{"compound": "CaFe₃Si₄O₁₂", "space_group": "C2", "method": "the RPA on the spins' coupling (on r2SCAN+U's orbitals)", "remark": "too small to rank the orders", "lead of parallel spins by the RPA [meV per magnetic atom]": -1}
{"compound": "K₃V₃O₈", "space_group": "P-3m1", "method": "r2SCAN+U", "largest atomic moment [μB]": 1.48, "magnetisation [T]": 0.00, "lead of parallel spins over the best other order [meV per magnetic atom]": -4}
{"compound": "Sr₂Fe₂Si₂C", "space_group": "C2/m", "method": "r2SCAN meta-GGA", "largest atomic moment [μB]": 1.26, "magnetisation [T]": 0.00, "size of the spin polarisation at Fermi level [%]": 0.00, "lead of parallel spins over the best other order [meV per magnetic atom]": -31}
{"compound": "Mg₂AsN₃", "space_group": "Cmc2₁", "method": "r2SCAN meta-GGA", "bulk modulus [GPa]": 141}
{"compound": "Gd3ScO6", "space_group": "Ia-3", "method": "r2SCAN meta-GGA", "density [g/cm³]": 6.91, "energy above competing phases [meV/atom]": 42, "cohesive energy [eV/atom]": 7.03}
{"compound": "Rb2SrCl4", "space_group": "Pbam", "method": "r2SCAN meta-GGA", "bulk modulus [GPa]": 17}
{"compound": "AgCoPO₄", "space_group": "Pnma", "method": "r2SCAN+U+rVV10", "formation energy [eV per atom]": -1.70}
{"compound": "LiCaN", "space_group": "Pnma", "system": "(101) face", "method": "r2SCAN meta-GGA", "surface energy [J/m²]": 0.96}
{"compound": "Ag3PS4", "space_group": "I-42m", "method": "r2SCAN meta-GGA", "volume [Å³ per atom]": 21.7, "lab value": "Ag3PS4 (Pmn21): volume 21.32 Å³/atom (diffraction)"}
{"compound": "ordered K₀.₈Na₀.₂Cl", "space_group": "R-3m", "method": "r2SCAN+rVV10", "shear modulus [GPa]": 11, "Young's modulus [GPa]": 29}
{"compound": "gamma-LiFeO₂", "space_group": "I4₁/amd", "system": "element: Fe", "method": "PBEsol+U+V (U and V by linear response)", "band gap by PBEsol+U+V [eV]": 3.04}
{"compound": "FeWO4Cl", "space_group": "P4/nmm", "method": "r2SCAN+U+rVV10", "shear modulus [GPa]": 18, "Young's modulus [GPa]": 49}
{"compound": "Y₃NiAlS₇", "space_group": "P6₃", "system": "double counting: following, bands: pbesol, kelvin: 600", "method": "PBEsol+DMFT at 600 K", "magnetic ions' share of the states at the poorer edge of the gap by DMFT, taken as 0 if there is no gap or a wide band sets it [%]": 27}
{"compound": "MgAl₂SiN₄", "space_group": "Pmn2₁", "method": "HSE06 hybrid DFT", "theoretical least direct gap [eV]": 5.80}
{"compound": "TiCoPt", "space_group": "Cmcm", "system": "(131) face", "method": "r2SCAN meta-GGA", "work function [eV]": 4.56}
{"compound": "NaGdTiO4", "space_group": "Pbcm", "method": "r2SCAN+U", "largest atomic moment [μB]": 6.83, "magnetisation [T]": 0.00, "lead of parallel spins over the best other order [meV per magnetic atom]": -3}
{"compound": "Rb₂CrF₅", "space_group": "Pnma", "system": "(102) face", "method": "r2SCAN+rVV10", "surface energy [J/m²]": 0.42}
{"compound": "ilmenite NaNbO₃", "method": "derived from the RPA on formation and cohesion (on r2SCAN's orbitals)", "formation energy per O atom by the RPA [eV]": -4.43}
{"compound": "AgMg₂InTe₄", "space_group": "I-4", "method": "r2SCAN+rVV10", "density [g/cm³]": 4.86, "cohesive energy [eV/atom]": 3.10}
{"compound": "Sr₄Zr₃O₁₀", "space_group": "I4/mmm", "method": "r2SCAN meta-GGA", "formation energy [eV per atom]": -3.48}
{"compound": "Li2IrF6", "space_group": "P-31m", "method": "HSE06 hybrid DFT", "theoretical least direct gap [eV]": 2.21}
{"compound": "CuZn2GaTe4", "space_group": "I-42m", "method": "HSE06+D3", "net magnetic moment [μB per atom]": 0.00}
{"compound": "Li₂HgSiO₄", "space_group": "I-42m", "method": "HSE06 hybrid DFT", "theoretical least direct gap [eV]": 3.76}
{"compound": "SrMgF4", "space_group": "C2/c", "method": "HSE06 hybrid DFT", "theoretical band gap [eV]": 8.86}
{"compound": "Pt₆Si₅", "space_group": "P2₁/m", "system": "(115) face", "method": "r2SCAN meta-GGA", "work function [eV]": 5.02}
{"compound": "AsSe2", "space_group": "P21", "method": "HSE06, with r2SCAN's spin-orbit correction", "theoretical band gap in the cell [eV]": 1.34}
{"compound": "MoMnPt6", "space_group": "P4/mmm", "method": "r2SCAN+DMFT at 600 K with a fixed double counting", "magnetic ions' share of the states at the poorer edge of the gap by DMFT, taken as 0 if there is no gap or a wide band sets it [%]": 0.00, "mean lasting moment of the Mn atoms by DMFT [μB]": 4.08}
{"compound": "LaTi2Pd2", "space_group": "C2/m", "system": "(100) surface", "method": "r2SCAN meta-GGA", "work function [eV]": 2.76}
{"compound": "defect chalcopyrite ZnIn₂Se₄", "method": "r2SCAN+rVV10", "density [g/cm³]": 5.41, "energy above competing phases [meV/atom]": -19, "cohesive energy [eV/atom]": 3.28, "lab value": "density 5.44 g/cm³ (defect chalcopyrite)"}
{"compound": "D019 Mn₃Ga", "space_group": "P6₃/mmc", "method": "r2SCAN meta-GGA", "bulk modulus [GPa]": 85}
{"compound": "KSi₂N₃", "space_group": "Cmc2₁", "method": "r2SCAN meta-GGA", "formation energy [eV per atom]": -1.11}
{"compound": "Pt₂SnSb₃", "space_group": "P2₁", "system": "(010) face", "method": "r2SCAN meta-GGA", "surface energy [J/m²]": 0.81}